We ran EAM (force field) on TiNiCu(110) (I4mm, no. 107) (11.1 Å slab) and found that its specific surface energy is 1.62 J m-2.
We ran HSE06 hybrid DFT on AlBAs₂(112̄0) (R3m, no. 160) (5.6 Å slab) (remark: doubtful: the step to a band edge, which was taken from another method's bands, may not hold here) and found that its calculated energy band gap is 0.00 eV.
We ran DFT (PBE) on In₆PAs₃Sb₂ (P3m1, no. 156) and found that its bulk elastic modulus is 56 GPa.
We ran DFT (PBE) on FeCoPd (P3m1, no. 156) and found that its average DOS within approximately ±0.4 eV of the Fermi level is 1.146 states/eV per atom, its DOS spin polarization near E_F is -61.02 % and its maximum local spin moment is 2.717 Bohr magnetons.
When a substitutional gold impurity at the palladium site in PtPdSi₂ (P2₁/m, no. 11) (-3% biaxial strain in the (010) plane (indexed on the ordered cell), 1 in 8) is calculated with SevenNet-0 (machine-learned potential), the substitution energy is 1.33 eV.
We ran optB88-vdW on Bi substituting for Ta in TaMoS2Se2 (P-6m2) (1 in 4) and found that its substitution energy is 5.21 eV.
When a neutral Mo vacancy (site 2 of 2) in TiMoN2 (P3m1) (32-atom cell) is calculated with DFT-LDA, the average DOS within approximately ±0.4 eV of the Fermi level is 0.505 states/eV per atom.
We ran PW91 on RbAgHfTe₃(010) (P2₁/m, no. 11) (8.3 Å slab) and found that its calculated minimum vertical band gap is 1.276 eV.
We ran r2SCAN meta-GGA on LaPt₂Si₂(110) (P4/nmm, no. 129) (8.5 Å slab) and found that its specific surface energy is 1.26 J m-2.
We ran DFT (PBE) on ordered Ga₀.₅Al₀.₅N(112̄0) (P3m1, no. 156) (4.8 Å slab) and found that its ionisation energy is 5.44 eV.
When a neutral O interstitial in SrMg2 (P63/mmc) (36-atom cell) is calculated with r2SCAN meta-GGA, the average DOS within approximately ±0.4 eV of the Fermi level is 0.619 states/eV per atom.
We ran r2SCAN meta-GGA on a thin (0001)-oriented layer of Mn₃Sn (around 8 angstroms thick, outermost manganese swapped out for iron) (remark: doubtful) and found that its vacuum work function is 4.55 eV.
We ran DFT (PBEsol) on NbMoAl₁₀ (R3̄, no. 148) and found that its average DOS within approximately ±0.4 eV of the Fermi level is 0.233 states/eV per atom.
We ran revPBE on ordered NiGe₀.₅Si₀.₅ (Pmc2₁, no. 26) (remark: doubtful: it includes the strain energy of another functional's geometry) and found that its heat of formation is -0.32 eV atom⁻¹.
When orthorhombic platinum silicide(010) (Pnma, no. 62) (7.2 Å slab) is calculated with RPBE (remark: doubtful: it includes the strain energy of another functional's geometry), the specific surface energy is 1.38 J m-2.
We ran DFT (PBEsol) on neutral hydrogen in an interstitial position in CoPtSi₂ (Pmn2₁, no. 31) (periodic cell with 32 atoms) and found that its maximum displacement of a host atom from its unrelaxed position is 0.144 Å.
When MgGeTi₂O₆ (R3, no. 146) is calculated with DFT (PBE), the mean high-frequency relative permittivity is 6.939 and the long-wavelength refractive index n_∞ averaged over polarisation directions is 2.634.
When a substitutional nitrogen impurity at the sulfur site (site 1 of 3) in Sn₂PtS₆ (P3̄m1, no. 164) (sublattice concentration 1/24) is calculated with DFT (PBE), the maximum local spin moment is 0.293 Bohr magnetons.
When ordered Mg₀.₅Zn₀.₅O(010) (Cmmm, no. 65) (7.8 Å slab) is calculated with SevenNet-l3i5+D3(BJ) (machine-learned potential), the specific surface energy is 3.18 J m-2.
When a neutral Ge vacancy (site 1 of 2) in GeSiO4 (Pmmm) (36-atom cell) is calculated with DFT (PBEsol), the average outward movement of the atoms coordinating the defect site is 0.052 Å and the maximum displacement of a host atom from its unrelaxed position is 0.097 Å.
When Nb₂SnWS₄Se₄ (Pmm2, no. 25) is calculated with PBE+D3(BJ), the heat of formation is -0.66 eV atom⁻¹.
When neutral antisite arsenic on the manganese sublattice in KMnAs (P4/nmm, no. 129) (periodic cell with 24 atoms) is calculated with DFT (PBEsol), the average DOS within approximately ±0.4 eV of the Fermi level is 0.278 states/eV per atom, the DOS spin polarization near E_F is -34.34 %, the cell spin magnetic moment is 4.046 Bohr magnetons and the maximum local spin moment is 3.557 Bohr magnetons.
We ran PW91 on FeCoNi (P3m1) and found that its magnetic moment is 1.66 μB/atom. Experimentally, Fe0.333Co0.333Ni0.333 (alloy, Fm-3m) has a saturation moment per atom of 1.702 μB (5 K, SQUID magnetometry).
We ran r2SCAN meta-GGA on LaLu₃O₄Cl₄ (I4mm, no. 107) (remark: doubtful: it includes the strain energy of another functional's geometry) and found that its heat of formation is -3.35 eV atom⁻¹.
When an atomically thin sheet of tetradymite-type Bi₂Se₂Te (layer count 3) is calculated with PBE+D3(BJ), the average nearest-neighbor distance is 2.946 Å, the z_max − z_min of the atomic positions is 26.66 Å and the avg. interlayer spacing is 9.689 Å.
We ran DFT-LDA on rutile magnesium fluoride(001) (P4₂/mnm, no. 136) (4.6 Å slab) and found that its specific surface energy is 1.43 J m-2.
When NbSiC₂(112̄0) (R3m, no. 160) (8.0 Å slab) is calculated with r2SCAN+rVV10, the average DOS within approximately ±0.2 eV of the Fermi level is 0.249 states/eV per atom.
When the neutral germanium vacancy in ordered Si₂.₅Ge₀.₅C₂ (I4̄, no. 82) (relative to the pure elements, supercell of 40 atoms) is calculated with PET-MAD-S 1.6 (machine-learned potential), the formation enthalpy is 2.54 eV.
When HfNbC₂ (P4/mmm, no. 123) is calculated with DFT (PBEsol), the average DOS within approximately ±0.2 eV of the Fermi level is 0.297 states/eV per atom and the average band velocity magnitude at E_F is 7.045 10⁵ m/s.
We ran DFT (PBEsol) on a substitutional mercury impurity at the gallium site in In₃GaPSb₃ (Pmm2, no. 25) (sublattice concentration 1/4) and found that its lattice parameter a is 4.438 Å, its lattice constant b is 4.404 Å, its lattice constant c is 12.64 Å, its avg. dopant–NN distance (4 neighbors) is 2.755 Å and its per-atom volume change ΔV/V_0 is 0.800 %.
We ran DFT (PBE) on PtNiGeSi(100) (Pmn2₁, no. 31) (5.4 Å slab) and found that its vacuum work function is 4.63 eV.
We ran DFT (PBEsol) on ordered Sn₀.₂₅Si₀.₂₅Ge₀.₅(112̄0) (P3m1, no. 156) (8.2 Å slab, dangling bonds saturated with H) and found that its nucleus-to-nucleus film thickness excluding hydrogen atoms is 6.428 Å and its shortest distance between non-H atoms is 2.405 Å.